Al₂TlPS₂ (No. 115) | HSE06 | calculated min. direct gap: 2.38 eV
alpha-GeSe (No. 62) | HSE06 | calculated min. direct gap: 1.40 eV; vs expt.: smallest direct gap 1.15 eV (single crystal, room-temperature absorption)
GaCuI₄ (No. 82) | HSE06+D3 | calculated min. direct gap: 2.95 eV | density: 5.25 g/cm^3 | decomposition energy ΔEd (compound minus competing phases): -29 meV atom⁻¹
Ca₄B₆O₁₃ (No. 217) | r2SCAN | calculated min. direct gap: 5.66 eV
InSbO₄ (No. 13) | HSE06 | calculated min. direct gap: 2.73 eV
LiBiO2 (R-3m) | HSE06 | calculated min. direct gap: 3.51 eV
Rb₂CsBN₂ (No. 136) | HSE06 | calculated min. direct gap: 2.40 eV
CsKMgC₂O₆ (No. 166) | HSE06+D3 | calculated min. direct gap: 5.91 eV | density: 3.56 g/cm^3 | decomposition energy ΔEd (compound minus competing phases): 22 meV atom⁻¹
Tm₂Ba₃O₅Cl₂ (No. 139) | HSE06 (remark: 4f levels left out) | calculated min. direct gap: 5.20 eV
zinc-blende AlAs | HSE06 | calculated min. direct gap: 2.93 eV; vs expt.: smallest direct gap 3.02 eV
BiICl₂ (No. 2) | vdW-DF3-opt2 | calculated min. direct gap: 2.72 eV
chalcopyrite ZnSiAs₂ (No. 122) | HSE06 | calculated min. direct gap: 1.77 eV; vs expt.: smallest direct gap 2.13 eV (chalcopyrite, 298 K)
Ge2TeSeS2 (C2) | HSE06 | calculated min. direct gap: 2.05 eV
PbTeO₃ (No. 76) | HSE06 | calculated min. direct gap: 4.14 eV
MgLiNaSe₂ (No. 156) | HSE06 | calculated min. direct gap: 3.10 eV | density: 3.14 g/cm^3 | decomposition energy ΔEd (compound minus competing phases): -20 meV atom⁻¹
CuCr2O7 (C2) | r²SCAN+U | calculated min. direct gap: 0.98 eV
InGe₂SbO₈ (No. 15) | HSE06 | calculated min. direct gap: 3.47 eV
PdK₂P₂ (No. 63) | HSE06 | calculated min. direct gap: 1.89 eV
rhombohedral YOCl | HSE06 | calculated min. direct gap: 6.28 eV
ScGeO₂N (No. 12) | HSE06 | calculated min. direct gap: 4.79 eV | density: 4.51 g/cm^3 | decomposition energy ΔEd (compound minus competing phases): 148 meV atom⁻¹
BaRaO₂ (No. 227) | HSE06 | calculated min. direct gap: 3.19 eV
UB2O6 (C2/c) | HSE06 | calculated min. direct gap: 4.77 eV
Cd₂CaTeO₆ (No. 7) | HSE06 | calculated min. direct gap: 3.00 eV
K2CdSiO4 (I-4) | r2SCAN | calculated min. direct gap: 3.73 eV